Relaxed structures from a DFT study of Sb on Se's site in Bi2Se3 (R-3m)

They can include metastable forms and reference structures, such as a clean host or a free molecule. Learned potentials proposed many of the starting structures, and made any amorphous part.

A periodic cell (Bi38SbSe56, charge +1), relaxed in r2SCAN+rVV10:
95
Lattice="-4.1447 9.5717 -9.76 -14.5063 3.5894 0 -4.1447 11.9646 9.76" pbc="T T T"
Se -4.17 9.569 -9.725
Bi -16.658 11.852 -7.798
Bi -12.495 11.965 -7.817
Bi -8.386 11.965 -7.85
Se -4.196 7.074 -6.295
Se -14.54 10.772 -6.268
Se -10.397 10.764 -6.275
Se -6.322 10.769 -6.294
Se -12.405 14.402 -6.296
Se -8.28 14.352 -6.28
Se -16.951 14.149 -5.945
Sb -4.003 9.662 -3.959
Se -16.57 9.524 -3.468
Se -8.356 9.515 -3.451
Se -12.48 9.566 -3.463
Se -10.362 13.148 -3.454
Se -14.419 13.165 -3.485
Se -6.233 13.204 -3.486
Se -16.527 16.843 -3.486
Se -12.434 16.755 -3.46
Se -8.292 16.762 -3.458
Se -6.286 5.936 -3.442
Se -10.412 5.956 -3.448
Bi -16.501 11.997 -2.069
Bi -18.579 15.618 -2.066
Bi -8.369 4.688 -1.922
Bi -12.472 4.771 -1.889
Bi -4.154 4.795 -1.893
Bi -6.378 8.288 -1.947
Bi -14.524 8.362 -1.883
Bi -10.482 8.355 -1.916
Bi -12.401 11.959 -1.884
Bi -8.269 11.957 -1.906
Bi -14.483 15.574 -1.896
Bi -10.351 15.551 -1.931
Bi -6.217 15.556 -1.917
Bi -12.432 19.147 -1.92
Bi -8.302 19.149 -1.906
Bi -16.574 19.193 -1.886
Se -10.395 3.605 0.047
Se -6.256 3.604 0.002
Se -2.087 3.573 0.029
Se -12.442 7.145 0.046
Se -8.319 7.158 0.011
Se -4.172 7.185 -0.019
Se -14.462 10.729 0.048
Se -10.341 10.74 0.006
Se -6.21 10.722 -0.049
Se -8.3 14.316 -0.026
Se -16.577 14.355 -0.027
Se -12.434 14.353 -0.003
Se -14.507 17.945 -0.001
Se -10.379 17.939 0.011
Se -18.657 18.008 0.034
Se -12.454 21.53 0.019
Se -20.742 21.552 0.044
Se -16.593 21.567 0.036
Bi -6.132 5.996 1.93
Bi -10.238 6.065 1.941
Bi -16.591 9.591 1.907
Bi -12.47 9.565 1.911
Bi -8.236 9.641 1.936
Bi -4.133 9.575 1.885
Bi -10.392 13.124 1.932
Bi -6.206 13.137 1.883
Bi -14.532 13.152 1.899
Bi -16.596 16.725 1.893
Bi -12.468 16.727 1.933
Bi -8.326 16.661 1.91
Bi -18.665 20.294 1.936
Bi -14.556 20.33 1.947
Bi -10.422 20.298 1.898
Bi -14.639 5.965 1.974
Se -18.654 15.546 3.447
Se -14.54 8.381 3.472
Se -10.294 8.383 3.456
Se -6.178 8.391 3.462
Se -16.586 11.972 3.459
Se -12.448 11.958 3.467
Se -8.276 11.985 3.478
Se -14.53 15.539 3.462
Se -10.383 15.518 3.471
Se -6.237 15.497 3.456
Se -16.588 19.112 3.482
Se -12.458 19.124 3.471
Se -14.516 10.791 6.314
Se -10.369 10.782 6.309
Se -6.22 10.769 6.298
Se -12.464 14.316 6.29
Se -16.596 14.352 6.313
Se -8.299 14.362 6.32
Se -18.67 17.941 6.316
Bi -14.533 13.161 7.87
Bi -10.359 13.166 7.856
Bi -6.221 13.152 7.852

A periodic cell (Bi20SbSe29, charge +1), relaxed in r2SCAN+rVV10:
50
Lattice="-10.3616 3.5894 0 -4.1447 -4.7858 -9.76 -6.217 -5.9823 9.76" pbc="T T T"
Bi -8.414 -2.396 -7.902
Bi -12.463 -2.409 -7.814
Se -6.302 -3.5 -6.482
Se -14.536 -3.562 -6.269
Se -10.33 -3.577 -6.268
Se -12.457 -0.035 -6.205
Sb -4.824 -4.685 -3.971
Se -7.497 -4.675 -3.577
Se -6.229 -1.065 -3.484
Se -16.591 -4.821 -3.427
Se -12.435 -4.833 -3.438
Se -10.376 -1.277 -3.434
Bi -4.206 -2.402 -2.027
Bi -10.429 -6.105 -1.875
Bi -18.713 -6.011 -1.926
Bi -14.541 -6.032 -1.939
Bi -8.176 -2.358 -1.925
Bi -10.393 1.153 -1.93
Bi -12.383 -2.488 -1.816
Bi -6.063 -6.178 -1.67
Se -12.28 -7.11 -0.088
Se -10.409 -3.553 -0.069
Se -16.664 -7.097 0.004
Se -6.192 -3.583 0.04
Se -12.472 -0.026 -0.016
Se -8.304 -0.013 0.002
Se -4.17 0.076 0.009
Se -10.375 3.566 0.007
Se -8.329 -7.213 0.062
Se -14.405 -3.689 0.147
Bi -10.283 -8.357 1.911
Bi -10.366 -1.184 1.924
Bi -6.209 -1.228 1.923
Bi -2.106 -1.196 1.862
Bi -16.544 -4.803 2.036
Bi -8.249 -4.789 1.969
Bi -14.48 -1.183 1.974
Bi -12.391 -4.785 2.067
Se -14.488 -5.977 3.537
Se -10.284 -5.993 3.535
Se -6.228 -5.937 3.527
Se -12.403 -2.353 3.543
Se -8.29 -2.37 3.481
Se -4.141 -2.371 3.498
Se -8.304 -7.218 6.249
Se -14.558 -3.597 6.267
Se -10.384 -3.603 6.264
Se -6.28 -3.613 6.257
Bi -8.328 -4.852 7.809
Bi -12.47 -4.716 7.844

A periodic cell (Bi38SbSe56, charge +3), relaxed in r2SCAN+rVV10:
95
Lattice="-4.1447 9.5717 -9.76 -14.5063 3.5894 0 -4.1447 11.9646 9.76" pbc="T T T"
Bi -8.498 12.001 -7.964
Bi -16.591 11.902 -7.849
Bi -12.523 11.901 -7.826
Se -6.094 10.83 -6.411
Se -4.171 7.162 -6.322
Se -14.531 10.722 -6.287
Se -10.381 10.745 -6.327
Se -8.304 14.316 -6.266
Se -16.575 14.32 -6.208
Se -12.458 14.318 -6.228
Sb -5.22 9.74 -4.205
Se -10.355 5.945 -3.503
Se -16.581 9.542 -3.472
Se -12.42 9.536 -3.5
Se -7.777 9.675 -3.515
Se -10.299 13.143 -3.489
Se -6.248 13.333 -3.49
Se -12.455 16.731 -3.48
Se -16.583 16.761 -3.511
Se -8.288 16.764 -3.482
Se -6.212 5.936 -3.372
Se -14.482 13.113 -3.441
Bi -18.724 15.585 -2.161
Bi -8.354 4.691 -1.993
Bi -14.542 8.288 -2.008
Bi -10.349 15.538 -1.971
Bi -12.447 19.127 -1.962
Bi -8.297 19.143 -1.962
Bi -4.102 4.713 -1.92
Bi -10.501 8.303 -1.926
Bi -12.332 11.96 -1.95
Bi -8.187 12.032 -1.869
Bi -14.509 15.54 -1.908
Bi -6.199 15.643 -1.887
Bi -16.587 19.13 -1.92
Bi -16.409 11.896 -1.828
Bi -6.259 8.101 -1.539
Se -12.314 7.226 -0.127
Se -10.307 10.745 -0.062
Se -14.597 10.776 -0.112
Se -14.473 3.606 -0.022
Se -10.369 3.609 0.019
Se -2.001 3.555 0.02
Se -8.302 7.144 -0.003
Se -6.182 10.741 0.012
Se -16.612 14.324 -0.043
Se -12.433 14.332 -0.04
Se -8.287 14.371 -0.004
Se -18.658 17.937 -0.03
Se -14.5 17.925 -0.025
Se -10.358 17.936 -0.014
Se -16.578 21.538 -0.005
Se -12.426 21.544 -0.018
Se -20.729 21.576 0.018
Se -6.202 3.572 0.059
Se -4.092 7.078 0.098
Bi -10.374 20.196 1.778
Bi -14.386 6.005 1.852
Bi -8.234 9.631 1.943
Bi -4.107 9.561 1.947
Bi -6.195 13.136 1.915
Bi -14.543 13.185 1.896
Bi -10.365 13.162 1.899
Bi -16.592 16.725 1.874
Bi -12.455 16.706 1.902
Bi -8.28 16.69 1.928
Bi -18.66 20.272 1.887
Bi -14.526 20.292 1.89
Bi -6.208 5.987 2.048
Bi -16.565 9.517 1.993
Bi -12.335 9.594 1.966
Bi -10.36 5.895 2.055
Se -14.399 8.359 3.449
Se -12.436 11.969 3.438
Se -14.516 15.539 3.445
Se -16.566 19.106 3.436
Se -12.405 19.116 3.415
Se -10.348 8.395 3.473
Se -6.207 8.403 3.508
Se -16.54 11.943 3.482
Se -8.287 11.979 3.467
Se -18.629 15.544 3.461
Se -10.364 15.53 3.453
Se -6.207 15.523 3.46
Se -18.651 17.888 6.232
Se -14.501 10.784 6.288
Se -10.373 10.758 6.27
Se -6.228 10.756 6.262
Se -16.573 14.315 6.251
Se -12.439 14.316 6.253
Se -8.285 14.335 6.273
Bi -14.501 13.139 7.842
Bi -10.353 13.113 7.803
Bi -6.217 13.122 7.812
Bi -16.606 16.667 7.779

A periodic cell (Bi20SbSe29, charge +3), relaxed in r2SCAN+rVV10:
50
Lattice="-10.3616 3.5894 0 -4.1447 -4.7858 -9.76 -6.217 -5.9823 9.76" pbc="T T T"
Bi -12.268 -2.275 -7.866
Bi -8.273 -2.3 -7.743
Se -14.419 -3.531 -6.372
Se -6.222 -3.581 -6.256
Se -10.309 -3.501 -6.212
Se -12.433 0.012 -6.167
Sb -14.972 -2.29 -4.168
Se -12.348 -4.917 -3.512
Se -10.379 -1.225 -3.499
Se -16.304 -4.487 -3.431
Se -6.224 -1.163 -3.422
Se -8.263 -4.783 -3.315
Bi -12.516 -2.486 -2.153
Bi -18.748 -6.069 -1.876
Bi -14.413 -5.974 -1.867
Bi -10.366 -6.043 -1.911
Bi -8.323 -2.333 -1.863
Bi -10.424 1.145 -1.902
Bi -4.168 -2.237 -1.824
Bi -6.412 -5.902 -1.455
Se -20.604 -7.093 -0.086
Se -4.159 -0.094 -0.068
Se -12.372 -7.209 0.042
Se -16.547 -7.123 0.037
Se -12.424 -0.015 0.02
Se -8.238 -7.188 0.071
Se -14.494 -3.589 0.102
Se -10.334 -3.579 0.094
Se -6.248 -3.498 0.147
Se -8.284 0.051 0.074
Bi -10.383 -1.39 1.846
Bi -2.139 -1.226 1.85
Bi -12.41 -4.799 1.995
Bi -14.474 -1.2 1.996
Bi -6.28 -1.154 2.049
Bi -10.377 -8.376 2.081
Bi -8.283 -4.764 2.086
Bi -16.511 -4.744 2.068
Se -12.408 -2.414 3.525
Se -4.064 -2.315 3.508
Se -14.464 -5.987 3.597
Se -10.362 -5.98 3.586
Se -6.156 -5.945 3.589
Se -8.31 -2.369 3.57
Se -8.334 -7.184 6.316
Se -14.56 -3.589 6.278
Se -6.195 -3.592 6.272
Se -10.39 -3.543 6.293
Bi -12.509 -4.72 7.819
Bi -8.309 -4.731 7.789

A periodic cell (Bi20SbSe29, charge +3), relaxed in r2SCAN+rVV10:
50
Lattice="-10.3616 3.5894 0 -4.1447 -4.7858 -9.76 -6.217 -5.9823 9.76" pbc="T T T"
Bi -12.37 -2.42 -7.937
Bi -8.346 -2.29 -7.815
Se -10.336 -3.56 -6.292
Se -6.295 -3.541 -6.328
Se -14.487 -3.47 -6.158
Se -12.595 -0.095 -6.09
Sb -14.239 -1.408 -4.539
Se -12.432 -4.89 -3.571
Se -10.233 -1.221 -3.527
Se -16.589 -4.782 -3.442
Se -8.277 -4.783 -3.44
Se -6.187 -1.215 -3.449
Bi -12.366 -2.39 -2.3
Bi -18.68 -6.026 -1.95
Bi -14.522 -5.988 -1.951
Bi -10.396 -6.009 -1.982
Bi -8.214 -2.385 -1.884
Bi -10.377 1.207 -1.887
Bi -6.359 -6.028 -1.809
Bi -4.119 -2.245 -1.782
Se -8.189 -7.133 -0.081
Se -4.136 -0.091 -0.057
Se -16.625 -7.173 0.012
Se -12.389 -7.165 0.026
Se -12.402 -0.03 0.011
Se -8.281 0.02 0.048
Se -14.546 -3.65 0.125
Se -10.326 -3.555 0.13
Se -6.195 -3.61 0.056
Bi -16.394 -4.678 1.911
Bi -10.337 -1.371 1.864
Bi -2.093 -1.226 1.871
Bi -10.472 -8.386 1.965
Bi -12.356 -4.804 2.006
Bi -8.246 -4.795 1.988
Bi -14.45 -1.179 1.976
Bi -6.228 -1.238 1.991
Se -14.49 -5.985 3.532
Se -10.334 -6.019 3.538
Se -6.128 -5.977 3.533
Se -12.372 -2.402 3.512
Se -8.269 -2.418 3.528
Se -4.099 -2.354 3.505
Se -14.539 -3.609 6.243
Se -6.223 -3.565 6.244
Se -8.302 -7.179 6.319
Se -10.375 -3.583 6.269
Bi -12.474 -4.751 7.769
Bi -8.284 -4.743 7.808
Se -16.564 -2.381 9.741

A periodic cell (Bi38SbSe56, charge +3), relaxed in r2SCAN+rVV10:
95
Lattice="-4.1447 9.5717 -9.76 -14.5063 3.5894 0 -4.1447 11.9646 9.76" pbc="T T T"
Se -18.649 13.169 -9.737
Bi -16.543 11.939 -7.986
Bi -8.366 11.992 -7.861
Bi -12.412 11.971 -7.828
Se -14.513 10.756 -6.305
Se -10.365 10.77 -6.278
Se -6.308 10.833 -6.312
Se -12.383 14.378 -6.298
Se -8.261 14.357 -6.283
Se -16.689 14.33 -6.151
Se -4.142 7.364 -6.126
Sb -18.311 13 -4.551
Se -10.391 5.994 -3.469
Se -16.531 9.469 -3.494
Se -12.458 9.587 -3.459
Se -14.366 13.166 -3.511
Se -8.313 16.782 -3.479
Se -6.267 6.009 -3.416
Se -8.296 9.583 -3.415
Se -10.342 13.173 -3.429
Se -6.22 13.221 -3.419
Se -16.581 16.783 -3.417
Se -12.43 16.755 -3.448
Bi -16.478 11.942 -2.242
Bi -8.327 4.729 -1.982
Bi -6.239 15.619 -1.988
Bi -12.462 4.782 -1.932
Bi -4.154 4.799 -1.891
Bi -14.481 8.356 -1.869
Bi -10.464 8.38 -1.932
Bi -8.291 11.942 -1.914
Bi -12.383 11.971 -1.858
Bi -14.487 15.571 -1.872
Bi -10.374 15.582 -1.913
Bi -12.409 19.144 -1.908
Bi -16.516 19.215 -1.923
Bi -8.305 19.177 -1.923
Bi -18.615 15.731 -1.791
Bi -6.39 8.303 -1.741
Se -18.664 17.854 -0.071
Se -6.258 3.62 -0.021
Se -2.081 3.594 0.006
Se -12.395 7.152 0.035
Se -8.298 7.178 0.013
Se -4.151 7.201 -0.027
Se -14.483 10.756 0.009
Se -10.322 10.754 0.036
Se -6.224 10.752 0.026
Se -16.579 14.347 -0.032
Se -12.414 14.361 0.02
Se -14.506 17.945 -0.003
Se -10.347 17.97 0.048
Se -16.592 21.538 0.011
Se -12.439 21.537 0.014
Se -10.387 3.613 0.064
Se -8.274 14.433 0.105
Se -20.746 21.574 0.063
Bi -14.627 6.03 1.893
Bi -6.106 6.009 1.942
Bi -16.572 9.603 1.914
Bi -12.478 9.575 1.897
Bi -4.112 9.568 1.927
Bi -14.524 13.15 1.91
Bi -8.308 16.56 1.881
Bi -16.546 16.686 1.927
Bi -12.443 16.75 1.931
Bi -14.544 20.333 1.937
Bi -10.468 20.391 1.895
Bi -10.229 6.046 1.968
Bi -8.254 9.627 2.016
Bi -10.422 13.113 1.963
Bi -6.2 13.095 2.01
Bi -18.636 20.366 1.993
Se -14.529 8.387 3.459
Se -10.33 8.357 3.482
Se -6.163 8.378 3.491
Se -12.468 11.948 3.485
Se -16.563 11.965 3.475
Se -8.291 11.974 3.545
Se -18.611 15.529 3.504
Se -14.498 15.539 3.477
Se -10.37 15.525 3.479
Se -6.206 15.508 3.477
Se -16.586 19.121 3.476
Se -12.45 19.156 3.472
Se -14.502 10.802 6.291
Se -10.337 10.788 6.29
Se -6.221 10.778 6.29
Se -12.447 14.338 6.266
Se -16.587 14.358 6.295
Se -8.297 14.377 6.309
Se -18.654 17.953 6.299
Bi -14.519 13.166 7.84
Bi -10.354 13.186 7.839
Bi -6.218 13.172 7.822

A periodic cell (Bi20SbSe29, charge +2, atomic moments summing to 0.6 μB), relaxed in r2SCAN+rVV10:
50
Lattice="-10.3616 3.5894 0 -4.1447 -4.7858 -9.76 -6.217 -5.9823 9.76" pbc="T T T"
Bi -12.484 -2.456 -7.766
Bi -8.389 -2.373 -7.845
Se -14.544 -3.63 -6.264
Se -10.374 -3.574 -6.236
Se -6.202 -3.568 -6.184
Se -12.676 -0.116 -5.942
Sb -14.388 -1.014 -4.18
Se -12.445 -4.788 -3.461
Se -10.315 -1.208 -3.462
Se -6.257 -1.118 -3.487
Se -16.604 -4.801 -3.421
Se -8.281 -4.794 -3.428
Bi -4.119 -2.31 -2.117
Bi -12.348 -2.353 -2.049
Bi -18.719 -6.014 -1.933
Bi -14.548 -5.986 -1.873
Bi -10.413 -5.97 -1.907
Bi -8.229 -2.385 -1.859
Bi -10.372 1.249 -1.871
Bi -6.373 -6.052 -1.814
Se -8.203 -7.112 -0.053
Se -10.348 -10.746 0.038
Se -10.416 -3.56 -0.032
Se -6.2 -3.567 0.011
Se -12.454 0.028 0.013
Se -8.29 0.051 0.032
Se -16.57 -7.142 0.114
Se -12.393 -7.141 0.102
Se -4.157 0.076 0.06
Se -14.602 -3.616 0.174
Bi -8.244 -4.703 1.945
Bi -10.393 -1.213 1.911
Bi -2.098 -1.219 1.898
Bi -10.45 -8.357 2.041
Bi -12.393 -4.759 2.027
Bi -16.42 -4.662 1.984
Bi -6.214 -1.186 1.951
Bi -14.462 -1.115 1.987
Se -10.328 -5.954 3.533
Se -14.495 -5.923 3.534
Se -6.192 -5.875 3.519
Se -8.296 -2.353 3.504
Se -12.411 -2.325 3.544
Se -4.128 -2.321 3.534
Se -8.247 -7.066 6.276
Se -14.526 -3.592 6.293
Se -10.366 -3.552 6.322
Se -6.234 -3.587 6.303
Bi -12.442 -4.743 7.882
Bi -8.306 -4.739 7.899

A periodic cell (Bi38SbSe56, charge +2, atomic moments summing to 0.6 μB), relaxed in r2SCAN+rVV10:
95
Lattice="-4.1447 9.5717 -9.76 -14.5063 3.5894 0 -4.1447 11.9646 9.76" pbc="T T T"
Se -4.148 9.579 -9.725
Bi -16.632 11.843 -7.827
Bi -12.486 11.964 -7.802
Bi -8.37 11.958 -7.824
Se -4.175 7.086 -6.3
Se -14.528 10.75 -6.278
Se -10.386 10.761 -6.266
Se -12.426 14.421 -6.278
Se -8.28 14.357 -6.258
Se -6.22 10.731 -6.244
Se -16.805 14.211 -6.015
Sb -3.971 9.8 -4.163
Se -12.457 9.558 -3.467
Se -14.437 13.144 -3.456
Se -10.353 13.156 -3.465
Se -6.243 13.23 -3.497
Se -12.443 16.769 -3.463
Se -8.296 16.778 -3.469
Se -16.527 16.872 -3.488
Se -10.367 5.948 -3.441
Se -6.257 5.947 -3.399
Se -16.556 9.525 -3.45
Se -8.302 9.505 -3.419
Bi -18.6 15.663 -2.102
Bi -16.494 11.959 -2.031
Bi -8.349 4.685 -1.915
Bi -12.454 4.763 -1.895
Bi -4.145 4.779 -1.882
Bi -14.497 8.342 -1.897
Bi -10.455 8.364 -1.931
Bi -12.374 11.967 -1.892
Bi -8.268 11.964 -1.903
Bi -14.488 15.585 -1.887
Bi -10.353 15.563 -1.94
Bi -6.222 15.582 -1.921
Bi -16.569 19.213 -1.885
Bi -12.429 19.155 -1.924
Bi -8.3 19.158 -1.919
Bi -6.378 8.267 -1.818
Se -12.429 7.158 0.042
Se -8.311 7.165 0.034
Se -4.158 7.183 0.005
Se -6.208 10.742 -0.036
Se -14.558 10.787 -0.041
Se -10.342 10.754 -0.005
Se -8.299 14.333 -0.028
Se -16.59 14.351 -0.043
Se -12.435 14.357 -0.018
Se -10.369 17.944 0.003
Se -18.659 17.989 0.001
Se -14.502 17.952 -0.008
Se -12.436 21.547 0.03
Se -20.734 21.557 0.033
Se -16.58 21.583 0.043
Se -10.375 3.62 0.065
Se -6.195 3.587 0.062
Se -2.061 3.569 0.061
Bi -14.596 5.986 1.932
Bi -10.249 6.064 1.941
Bi -16.59 9.597 1.939
Bi -12.45 9.582 1.915
Bi -4.127 9.594 1.902
Bi -8.227 9.67 1.946
Bi -14.544 13.182 1.889
Bi -10.392 13.15 1.926
Bi -6.203 13.159 1.895
Bi -16.595 16.735 1.885
Bi -12.459 16.74 1.927
Bi -8.319 16.668 1.907
Bi -18.651 20.293 1.927
Bi -14.537 20.332 1.946
Bi -10.396 20.284 1.9
Bi -6.132 6.007 1.972
Se -10.335 8.42 3.446
Se -12.455 11.968 3.449
Se -14.512 8.395 3.464
Se -6.188 8.416 3.479
Se -16.577 11.991 3.468
Se -8.279 12.007 3.48
Se -10.379 15.532 3.471
Se -6.226 15.517 3.459
Se -18.647 15.564 3.453
Se -14.528 15.552 3.455
Se -16.578 19.113 3.473
Se -12.442 19.125 3.473
Se -14.512 10.809 6.312
Se -10.363 10.799 6.309
Se -6.218 10.781 6.292
Se -12.444 14.329 6.3
Se -16.582 14.358 6.308
Se -8.285 14.366 6.324
Se -18.648 17.93 6.309
Bi -6.208 13.15 7.853
Bi -14.52 13.167 7.868
Bi -10.342 13.164 7.866

A periodic cell (Bi20SbSe29, charge +2, atomic moments summing to 0.6 μB), relaxed in r2SCAN+rVV10 with forces of up to 0.11 eV/Å left:
50
Lattice="-10.3616 3.5894 0 -4.1447 -4.7858 -9.76 -6.217 -5.9823 9.76" pbc="T T T"
Bi -8.381 -2.358 -7.892
Bi -12.461 -2.425 -7.819
Se -10.362 -3.564 -6.276
Se -6.318 -3.536 -6.32
Se -14.536 -3.535 -6.236
Se -12.731 -0.121 -5.94
Sb -14.35 -1.304 -4.254
Se -16.601 -4.763 -3.463
Se -12.433 -4.836 -3.524
Se -10.27 -1.187 -3.521
Se -6.232 -1.173 -3.487
Se -8.309 -4.752 -3.444
Bi -12.374 -2.341 -2.204
Bi -18.697 -5.988 -1.961
Bi -4.142 -2.348 -2.023
Bi -14.554 -5.976 -1.922
Bi -10.42 -5.972 -1.936
Bi -8.247 -2.363 -1.871
Bi -10.375 1.247 -1.902
Bi -6.401 -6.006 -1.836
Se -8.197 -7.118 -0.073
Se -4.162 -0.067 -0.072
Se -10.351 -10.732 -0.007
Se -16.628 -7.148 -0.002
Se -12.404 -7.147 0.034
Se -6.196 -3.58 0.012
Se -12.438 0.009 -0.016
Se -8.302 0.067 0.04
Se -14.583 -3.63 0.128
Se -10.318 -3.573 0.075
Bi -2.121 -1.223 1.835
Bi -16.418 -4.667 1.906
Bi -8.265 -4.749 1.942
Bi -10.372 -1.263 1.892
Bi -6.231 -1.201 1.94
Bi -10.479 -8.385 2.027
Bi -12.37 -4.786 1.974
Bi -14.465 -1.143 1.972
Se -14.494 -5.983 3.472
Se -10.34 -5.979 3.523
Se -6.147 -5.947 3.508
Se -12.4 -2.368 3.506
Se -8.294 -2.374 3.494
Se -4.129 -2.33 3.5
Se -8.289 -7.115 6.281
Se -14.531 -3.583 6.252
Se -10.381 -3.556 6.273
Se -6.243 -3.56 6.259
Bi -12.46 -4.735 7.81
Bi -8.305 -4.732 7.831

A periodic cell (Bi20SbSe29, charge +2, atomic moments summing to 0.6 μB), relaxed in r2SCAN+rVV10:
50
Lattice="-10.3616 3.5894 0 -4.1447 -4.7858 -9.76 -6.217 -5.9823 9.76" pbc="T T T"
Se -4.159 -4.782 -9.73
Bi -12.393 -2.342 -7.812
Bi -8.329 -2.334 -7.754
Se -10.36 -3.583 -6.265
Se -6.238 -3.566 -6.27
Se -12.394 0.032 -6.27
Se -14.509 -3.348 -6.024
Sb -14.501 -1.485 -4.163
Se -16.633 -4.858 -3.47
Se -12.409 -4.86 -3.494
Se -8.364 -4.793 -3.497
Se -10.292 -1.189 -3.507
Se -6.193 -1.197 -3.461
Bi -6.278 -6.005 -2.093
Bi -12.385 -2.387 -2.123
Bi -18.682 -6.001 -1.871
Bi -14.503 -5.967 -1.901
Bi -10.36 -6.032 -1.931
Bi -8.246 -2.362 -1.899
Bi -10.375 1.206 -1.891
Bi -4.128 -2.24 -1.818
Se -4.14 -0.1 -0.054
Se -16.602 -7.208 0.037
Se -12.443 -7.194 0.018
Se -8.278 -7.179 0.023
Se -14.511 -3.605 -0.01
Se -6.215 -3.606 0
Se -12.428 -0.013 0.003
Se -8.303 -0.002 0.011
Se -10.354 -3.5 0.106
Bi -10.345 -8.356 1.932
Bi -12.446 -4.806 1.938
Bi -16.528 -4.709 1.88
Bi -10.381 -1.345 1.881
Bi -14.501 -1.202 1.904
Bi -6.265 -1.248 1.945
Bi -2.1 -1.185 1.947
Bi -8.272 -4.817 1.961
Se -14.526 -5.973 3.514
Se -10.365 -5.977 3.501
Se -6.187 -5.984 3.503
Se -12.434 -2.417 3.478
Se -8.316 -2.41 3.503
Se -4.157 -2.395 3.477
Se -8.307 -7.165 6.301
Se -14.534 -3.573 6.275
Se -10.377 -3.588 6.282
Se -6.204 -3.573 6.27
Bi -12.484 -4.738 7.797
Bi -8.288 -4.743 7.811

A periodic cell (Bi20SbSe29, charge +2, atomic moments summing to 0.6 μB), relaxed in r2SCAN+rVV10:
50
Lattice="-10.3616 3.5894 0 -4.1447 -4.7858 -9.76 -6.217 -5.9823 9.76" pbc="T T T"
Bi -12.438 -2.487 -7.909
Bi -8.371 -2.366 -7.806
Se -12.407 -0.051 -6.403
Se -14.49 -3.562 -6.268
Se -6.207 -3.563 -6.315
Se -10.375 -3.577 -6.249
Sb -13.875 -0.474 -4.062
Se -12.455 -4.759 -3.562
Se -16.614 -4.773 -3.488
Se -8.271 -4.801 -3.485
Se -2.211 -1.715 -3.526
Se -10.178 -1.26 -3.502
Se -6.207 -1.202 -3.39
Bi -12.344 -2.297 -2.123
Bi -18.712 -6.026 -1.97
Bi -14.549 -5.932 -1.963
Bi -10.41 -5.928 -2
Bi -6.333 -6.05 -1.855
Bi -8.252 -2.453 -1.856
Bi -10.334 1.102 -1.891
Bi -4.314 -2.322 -1.627
Se -12.436 -7.293 -0.111
Se -8.184 -7.109 -0.112
Se -16.565 -7.145 -0.009
Se -14.478 -3.584 0.021
Se -8.249 -0.051 0.032
Se -12.399 -0.032 0.048
Se -4.149 0.048 0.034
Se -6.235 -3.652 0.133
Se -10.322 -3.631 0.051
Bi -10.429 -8.42 1.886
Bi -16.414 -4.681 1.868
Bi -10.346 -1.23 1.943
Bi -2.055 -1.246 1.915
Bi -12.381 -4.755 1.988
Bi -8.315 -4.794 2.008
Bi -14.474 -1.2 2.003
Bi -6.215 -1.233 2.028
Se -10.387 -6.057 3.51
Se -14.48 -5.951 3.489
Se -6.165 -5.987 3.533
Se -12.384 -2.429 3.54
Se -8.282 -2.404 3.546
Se -4.085 -2.38 3.534
Se -14.54 -3.622 6.253
Se -10.373 -3.57 6.279
Se -6.26 -3.592 6.27
Bi -12.463 -4.733 7.826
Bi -8.335 -4.693 7.871
Se -16.58 -2.414 9.712

A periodic cell (Bi38SbSe56, charge +5), relaxed in r2SCAN+rVV10:
95
Lattice="-4.1447 9.5717 -9.76 -14.5063 3.5894 0 -4.1447 11.9646 9.76" pbc="T T T"
Bi -16.655 11.851 -7.955
Bi -12.468 12.006 -7.87
Bi -8.407 11.974 -7.937
Se -6.132 10.824 -6.478
Se -16.615 14.367 -6.427
Se -4.15 7.161 -6.337
Se -14.546 10.8 -6.312
Se -10.381 10.793 -6.341
Se -12.51 14.379 -6.316
Se -8.366 14.354 -6.315
Sb -18.58 15.618 -4.855
Se -10.36 5.965 -3.58
Se -12.442 9.598 -3.586
Se -6.265 6.018 -3.496
Se -16.591 9.607 -3.512
Se -8.26 9.564 -3.49
Se -14.458 13.149 -3.46
Se -10.303 13.145 -3.482
Se -12.423 16.719 -3.452
Se -8.284 16.71 -3.519
Se -6.186 13.212 -3.327
Se -16.603 16.785 -3.296
Bi -14.51 8.343 -2.067
Bi -10.433 8.361 -2.072
Bi -8.318 19.127 -2.053
Bi -8.352 4.735 -2.005
Bi -4.182 4.806 -2.003
Bi -12.375 11.956 -1.974
Bi -6.417 8.278 -1.873
Bi -16.417 11.902 -1.889
Bi -8.298 11.935 -1.868
Bi -10.324 15.52 -1.93
Bi -6.208 15.674 -1.921
Bi -12.441 19.129 -1.923
Bi -16.539 19.312 -1.886
Bi -14.38 15.512 -1.84
Bi -18.601 15.679 -1.443
Se -2.101 3.616 -0.112
Se -12.415 7.236 -0.12
Se -8.251 7.255 -0.11
Se -14.627 10.824 -0.146
Se -10.374 3.643 -0.039
Se -6.229 3.615 -0.015
Se -10.38 10.72 0.016
Se -12.429 14.331 -0.021
Se -8.274 14.322 0.005
Se -18.646 17.926 0.041
Se -14.519 17.94 -0.003
Se -10.358 17.952 -0.014
Se -20.728 21.553 -0.012
Se -16.596 21.562 -0.019
Se -12.435 21.555 -0.042
Se -4.108 7.155 0.07
Se -6.228 10.772 0.08
Se -16.559 14.363 0.082
Bi -14.576 5.92 1.41
Bi -10.384 20.235 1.839
Bi -10.379 5.989 1.857
Bi -6.249 5.997 1.939
Bi -2.261 5.99 1.868
Bi -12.282 9.57 1.899
Bi -10.343 13.175 1.932
Bi -12.447 16.745 1.897
Bi -8.311 16.7 1.911
Bi -14.512 20.344 1.88
Bi -8.24 9.623 2.004
Bi -4.139 9.58 2.012
Bi -14.496 13.141 1.988
Bi -6.224 13.167 2.027
Bi -16.527 16.743 2.026
Bi -18.641 20.392 2.029
Se -14.493 8.152 3.377
Se -12.427 19.141 3.428
Se -10.368 8.39 3.458
Se -6.232 8.368 3.527
Se -16.572 11.916 3.486
Se -12.406 11.921 3.459
Se -8.314 11.983 3.536
Se -14.461 15.523 3.503
Se -10.369 15.55 3.459
Se -18.632 15.564 3.534
Se -6.219 15.588 3.504
Se -16.549 19.183 3.493
Se -6.268 10.738 6.217
Se -16.587 14.339 6.207
Se -12.439 14.346 6.244
Se -8.333 14.392 6.227
Se -18.679 17.927 6.179
Se -14.506 10.812 6.286
Se -10.366 10.79 6.278
Bi -6.267 13.148 7.708
Bi -16.592 16.734 7.701
Bi -14.511 13.203 7.804
Bi -10.349 13.184 7.823
Se -4.154 11.899 9.625
